ramsdellite TiO2 (Pnma): calculated and measured properties

Volume
- calculated, SevenNet-0 (machine-learned potential): 11.8 Å³/atom
- calculated, B3LYP: 11.69 Å³/atom
- calculated, revTPSS: 11.5 Å³/atom
- calculated, DFT (PBEsol): 11.29 Å³/atom
- calculated, DFT-LDA: 10.68 Å³/atom
- calculated, r2SCAN+U: 11.42 Å³/atom
- calculated, DFT (PBE): 11.75 Å³/atom
- calculated, r2SCAN meta-GGA: 11.33 Å³/atom
- calculated, HSE06 hybrid DFT: 11.36 Å³/atom
- calculated, r2SCAN+rVV10: 11.11 Å³/atom
- calculated, SCAN+rVV10: 11.24 Å³/atom
- calculated, optPBE-vdW: 11.58 Å³/atom
- calculated, rigid-ion Morse (force field): 11.36 Å³/atom
- calculated, r2SCAN+D3(BJ): 11.11 Å³/atom
- lab: 11.43 Å³/atom (diffraction)

Bulk modulus
- calculated, r2SCAN+rVV10: 91 GPa
- calculated, r2SCAN meta-GGA: 89 GPa
- calculated, HSE06 hybrid DFT: 106 GPa
- calculated, r2SCAN+U: 90 GPa
- lab: 309 GPa (quasi-hydrostatic compression in a laser-heated diamond anvil cell)

Density
- calculated, r2SCANh: 3.93 g/cm³
- calculated, B3LYP: 3.78 g/cm³
- calculated, r2SCAN meta-GGA: 3.9 g/cm³
- calculated, r2SCAN+rVV10: 3.98 g/cm³
- calculated, DFT (PBE): 3.761 g/cm³
- calculated, revTPSS: 3.84 g/cm³
- calculated, HSE06 hybrid DFT: 3.89 g/cm³
- calculated, r2SCAN+U: 3.87 g/cm³
- lab: 3.87 g/cm³ (TiO2-R (ramsdellite))